Crystal, Space group, System, Theory, Remark, Result, lab value
Pt₂NiCo₃, "C2/m, #12", -, TASK, -, magnetic moment per atom 1.24 Bohr magnetons per atom, -
Sr₂Pt₄Si₃, "I-4m2, #119", ε_biax = -3% in the (100) plane, LDA, -, N(E) within ~0.2 eV of EF 0.547 states/eV per atom; strain energy per atom 19.75 meV/atom; mean in-plane stress (negative in compression) -5.751 GPa, -
Ti₂Ge₃, "C2/m, #12", -, PET-OMat-S (machine-learned potential), -, V/N 16.4 Å3/atom, -
Ca2MnS3, P-3m1, -, MACE-MPA-0 (machine-learned potential), not the ground state; without LO-TO splitting, ω_max(Γ) 300 cm^-1, -
FeCo₈, "I4/mmm, #139", "uniaxial strain ∥ [100]: +1.6%, transverse dimensions constant", PBEsol, -, magnetic moment per atom 1.72 Bohr magnetons per atom, -
Sn₂Pt₃S₅Se₅, "P3m1, #156", under an applied pressure of 8 GPa, r2SCAN+D3(BJ), -, V/N 18.8 Å3/atom, -
Zr₅Ti₃Co₂Ag₆, "I4mm, #107", under an applied pressure of 5 GPa, PBEsol, -, V/N 16.5 Å3/atom, -
Na3Eu3Sb2Bi, P-62m, -, PET-OMat-S (machine-learned potential), -, compression modulus 29 GPa, -
CaAlBr₆, "Fm-3m, #225", -, r²SCAN, -, formation energy per atom -1.39 eV/atom, -
Mg₂Cu, "P-3m1, #164", -, LDA, -, formation energy per atom 0.16 eV/atom, Mg2Cu (Fddd): formation enthalpy -28.65 kJ/mol (calorimetry)
C28H14O6, P21/c, at 2 GPa, r2SCAN+D3(BJ), -, d_max from C to its first coordination shell 1.461 Å; volumetric strain -9.614 %, -
WFe₆Ir, "P4/mmm, #123", -, PBEsol, -, magnetic moment per atom 1.65 Bohr magnetons per atom, -
W₃MoSi₂, "Fmm2, #42", -2% [100] uniaxial strain, r²SCAN, -, d_max from W to its first coordination shell 3.207 Å; mean ε_trans 0.569 %, -
Rh₄Co₅Ni, "P-6m2, #187", +3% [11-20] uniaxial strain, PBEsol, -, mean ε_trans -0.852 %, -
Mn2NiMg3, P4/mmm, on the lattice of Mn2NiAl3, PBEsol, -, magnetic moment per atom 0.89 Bohr magnetons per atom, -
TiFe₂AlO₆, "P4/mmm, #123", -, HSEsol, "doubtful: the cells may be in different spin or electronic states, so their differences needn't come from the stated change", largest local spin magnetic moment μ_spin 2.709 μ_B, -
NaCl-type HgTe, -, -, r²SCAN, -, N(E) within ~0.2 eV of EF 0.586 states/eV per atom; Fermi velocity averaged over the Fermi surface 7.729 10⁵ m/s, -
BaSi2, P4332, +0.75% biaxial strain in the (001) plane, r²SCAN, -, minimum optical phonon frequency ω_min at the Γ point (imaginary modes negative) 57.53 cm^-1, -
Ag₄TeS₅, "I4/m, #87", -, r²SCAN, -, N(E) within ~0.2 eV of EF 0.451 states/eV per atom, -
AgCdAlTe₃, "Cm, #8", -, HSE06, -, computed bandgap 1.28 eV, -
AgAuCl₄, "C2/m, #12", +1.5% [001] uniaxial strain, rev-vdW-DF2, -, V/N 26.3 Å3/atom, unstrained AgAuCl4 (C2/c): volume 24.88 Å³/atom (diffraction)
In₄AlP₄Sb, "Imm2, #44", under an applied pressure of 1 GPa, PBEsol, -, median optical transition energy 3.829 eV, -
Ba₂BiSb₃S₈, "Cm, #8", -, rev-vdW-DF2, -, "computed direct gap Eg,dir 1.117 eV", -
wurtzite AlN, P63mc, +3% shear strain between [1-100] and [11-20], HSEsol, -, electron band mass 0.30 m_e, -